formula & space group & case & theory & result & experiment \\
\hline
NaBiSe2 & R-3m, rhombohedral & - & r2SCAN+rVV10 & ρ 6.14 g/cc; energy relative to the most stable decomposition products -77 meV atom⁻¹; cohesive energy Ec 3.13 eV/atom & NaBiSe2 (NaCl type, disordered cations, Fm-3m): density = 6.4 g/cm³ (powder, pycnometer) \\
Pb3Bi2Si3O12 & P21, monoclinic & - & DFT (r2SCAN) & formation energy -2.10 eV/atom & - \\
Gd2NiSi2 & C2/m, monoclinic & - & DFT-PBE & magnetic moment per atom 2.94 Bohr magnetons per atom & - \\
BaBeSi2Te6 & P1 & - & r2SCAN+rVV10 & energy relative to the most stable decomposition products 23 meV atom⁻¹ & - \\
Mn2Au3 & I4/mmm, tetragonal & - & DFT (r2SCAN) & ρ 13.97 g/cc; energy relative to the most stable decomposition products -8 meV atom⁻¹; cohesive energy Ec 3.67 eV/atom; total DOS at the Fermi energy 0.27 per eV per atom & - \\
rhombohedral Y2Co17 & - & - & DFT-PBE & magnetic moment per atom 1.35 Bohr magnetons per atom & saturation moment per atom = 1.42 μB (Th2Zn17 type) \\
6H-PbI2 & P3m1 & - & hybrid DFT (HSE06) & calculated minimum direct band gap 2.94 eV & PbI2 (P-3m1): band gap = 2.4 eV \\
manganese(III) arsenate & P-1, triclinic & - & r2SCAN+U & maximum local moment m_max 3.28 μB; Js 0.00 T; energy gain of the FM state over the most stable alternative spin configuration -1.6 meV per magnetic atom & - \\
MgMn3Co2Ni2 & Pn-3m, cubic & - & DFT (r2SCAN) & maximum local moment m_max 3.32 μB; Js 1.58 T; modulus of the electron spin polarization P(EF) 55 %; energy gain of the FM state over the most stable alternative spin configuration 89 meV per magnetic atom & - \\
Ra2LaTaO6 & I4/m & - & hybrid DFT (HSE06) & calculated bandgap energy 4.99 eV & - \\
ZnBe2O3 & Cmcm & - & r2SCANh & calculated minimum direct band gap 5.28 eV; ρ 3.99 g/cc; energy relative to the most stable decomposition products 153 meV atom⁻¹ & - \\
HfTa3Ge2 & P4mm, tetragonal & - & DFT-PBE & calculated bandgap energy 0.00 eV & - \\
CsCu3CdF12 & R-3m, rhombohedral & double counting: following, kelvin: 600 & PBEsol+DMFT at 600 K with no U on the anions, paramagnetic & DMFT gap in the paramagnetic phase 0.0 eV; mass enhancement m*/m from DFT+DMFT 1.6; DMFT electronic specific heat coefficient per formula unit 28.1 mJ/(mol K²); largest dynamically screened local magnetic moment along a single axis in the paramagnetic phase (DMFT) 0.4 μB; largest single-axis instantaneous local moment from dynamical mean-field theory 1.02 μB & - \\
NaCo2Se2 & I4/mmm, tetragonal & - & DFT (r2SCAN) & magnetic moment per atom 0.00 Bohr magnetons per atom & - \\
τ-Zr2Ni21B6 & - & - & DFT (r2SCAN) & atomic volume 10.0 Å³ per atom & volume = 10.35 Å³/atom (diffraction) \\
HfV2 & I41/amd & - & DFT (r2SCAN) & maximum local moment m_max 1.08 μB; Js 0.00 T; modulus of the electron spin polarization P(EF) 0.0 %; energy gain of the FM state over the most stable alternative spin configuration -21 meV per magnetic atom & - \\